{"compound": "K₂CoCl₆", "space_group": "Fm3̄m", "method": "r2SCAN+U+rVV10", "density ρ [g cm⁻³]": 2.76, "electronic DOS g(E_F) [per eV per atom]": 0.732}
{"compound": "Li7Pb2", "space_group": "P-3m1", "method": "r2SCAN", "atomic volume [Å³ per atom]": 18.5, "experiment": "volume = 18.66 Å³/atom (diffraction)"}
{"compound": "Mn₂O(SO₄)", "space_group": "I4₁/amd", "method": "r2SCAN+U+rVV10", "magnetization M [μB per atom]": 0.00}
{"compound": "Fe₂GeSe₄", "space_group": "P4̄2m", "method": "r2SCAN", "magnetization M [μB per atom]": 0.00}
{"compound": "NaAgSnSe₂", "space_group": "P3̄m1", "method": "HSEsol", "maximum magnetic moment on an individual atom [Bohr magnetons]": 0.15, "magnetization [T]": 0.02}
{"compound": "La₂CeAs₃", "space_group": "I4/mmm", "method": "r2SCAN", "density ρ [g cm⁻³]": 6.07, "decomposition energy ΔE_d (compound minus competing phases) [meV per atom]": 2, "cohesive energy E_c [eV per atom]": 5.21, "electronic DOS g(E_F) [per eV per atom]": 0.39}
{"compound": "KP₂", "space_group": "R3̄m", "method": "r2SCAN", "atomic volume [Å³ per atom]": 27.8}
{"compound": "C3N3Cl3", "space_group": "C2/c", "method": "diffusion Monte Carlo on cohesion (with LDA's fixed nodes, against r2SCAN+rVV10)", "DMC correction to the cohesive energy [eV per atom]": -0.20}
{"compound": "LaAg₃F₁₂", "space_group": "R3̄", "method": "r2SCAN", "magnetization M [μB per atom]": 0.00}
{"compound": "CeB₂C₂", "space_group": "P4/mbm", "method": "PBE", "bulk elastic modulus [GPa]": 161}
{"compound": "CsNaThF6", "space_group": "R-3", "method": "r2SCAN", "formation energy per atom [eV per atom]": -3.85}
{"compound": "LiCuFeF₆", "space_group": "P2", "method": "r2SCAN+U", "formation energy per atom [eV per atom]": -2.48}
{"compound": "antifluorite Li₂Te", "method": "PBEsol's harmonic phonons, and in part a learned potential's expansion of a structure that it relaxed and DFT didn't", "ΔE_g(ZPR) [meV]": -108, "total band-gap renormalisation at 300 K including zero-point motion [meV]": -161, "dE_g/dT near 300 K [meV/K]": -0.324}
{"compound": "Hf₂V₃Zn", "space_group": "P6₃/mmc", "method": "r2SCAN", "formation energy per atom [eV per atom]": -0.08}
{"compound": "GeH₄", "space_group": "P2₁2₁2₁", "method": "r2SCAN+D4", "atomic volume [Å³ per atom]": 13.4}
{"compound": "La₃SbO₄Br", "space_group": "R3m", "method": "the learned potential PET-MAD, at its own relaxed structure and not DFT's", "volume after relaxation with a machine learning potential [Å³ per atom]": 21.29, "formation energy from a machine learning potential at its own optimized geometries [eV per atom]": -3.100, "formation energy with respect to competing phases, with relaxations and energies from the same ML interatomic potential [meV per atom]": 53}
{"compound": "zircon-type ErCrO₄", "method": "PBE", "formation energy per atom [eV per atom]": -2.65}
{"compound": "YGaSi", "space_group": "I-4m2", "method": "r2SCAN", "bulk elastic modulus [GPa]": 94}
{"compound": "ThBe₂C₂", "space_group": "Fddd", "method": "PBE", "bulk elastic modulus [GPa]": 162}
{"compound": "LaAuAl", "space_group": "Pnma", "method": "r2SCAN", "density ρ [g cm⁻³]": 8.67, "decomposition energy ΔE_d (compound minus competing phases) [meV per atom]": 23, "cohesive energy E_c [eV per atom]": 4.44, "electronic DOS g(E_F) [per eV per atom]": 0.82}
{"compound": "LiTbAs", "space_group": "P4/nmm", "method": "PBE", "density ρ [g cm⁻³]": 6.70, "decomposition energy ΔE_d (compound minus competing phases) [meV per atom]": 8, "electronic DOS g(E_F) [per eV per atom]": 0.63}
{"compound": "FeCrO₂(OH)₂", "space_group": "Pm", "method": "r2SCAN+U", "shear modulus of elasticity [GPa]": 102, "Young modulus [GPa]": 252}
{"compound": "CoNiAlSi", "space_group": "P2₁", "method": "PBE", "density ρ [g cm⁻³]": 6.19, "decomposition energy ΔE_d (compound minus competing phases) [meV per atom]": 28, "cohesive energy E_c [eV per atom]": 5.04, "electronic DOS g(E_F) [per eV per atom]": 0.22}
{"compound": "Al₃O₃(BO₃)", "space_group": "P3̄", "method": "r2SCAN+rVV10", "formation energy per atom [eV per atom]": -3.10}